DFT results

| Formula | Symmetry | System | Functional | Remark | Result | measured |
|---|---|---|---|---|---|---|
| Cd4Zn3S5Te2 | No. 160 | -0.5% biaxial strain in the (0001) plane | r2SCAN | - | atomic volume 25.1 Å³/atom | - |
| rock-salt CdS | No. 225 | - | r2SCAN | without LO-TO splitting | ω_max(Γ) 139 cm^-1 | CdS (F-43m): highest zone-centre phonon = 246 cm⁻¹ (film, 4.1 nm, 100 K, in situ resonant Raman) |
| WGe2 | No. 139 | -2% biaxial strain in the (001) plane | r2SCAN | without LO-TO splitting | ω_max(Γ) 271 cm^-1 | - |
| NaCsSeO4 | No. 82 | - | HSE06 | - | calculated lowest direct band-gap energy E_dir 5.788 eV | - |
| Hf3Ni2Cu | P4/mmm | - | MS-PBEl | - | DOS near EF (about ±0.2 eV) 0.953 states/eV per atom | - |
| SnO2 | No. 61 | - | PBEsol | doubtful | ε(0) 17.4 | SnO2 (P42/mnm): static permittivity = 9 (ceramic) |
| MoNi5 | No. 65 | at 8 GPa | PET-OMAD-S (machine-learned potential) | - | lowest Γ-point phonon frequency excluding acoustic modes (imaginary reported as negative) 182.3 cm^-1 | - |
| AgInTe2 | No. 115 | - | mBEEF | - | E_f -0.38 eV per atom | AgInTe2 (I-42d): formation enthalpy = -115.1 kJ/mol, or -0.2982 eV/atom (powder, 298 K, solid-state EMF at 420-489 K) |
| Cd4Se3Te | No. 160 | - | HSE06 | - | atomic volume 30.5 Å³/atom | - |
| WRu3 | No. 25 | - | WC | doubtful: it includes the strain energy of another functional's geometry | E_f -0.03 eV per atom | - |
| SnSTe | P3m1 | - | HSE12s | - | calculated bandgap energy 0.00 eV | - |
| KTlCu4Nb2S8 | No. 6 | - | LDA | doubtful: it includes the strain energy of another functional's geometry | E_f -0.77 eV per atom | - |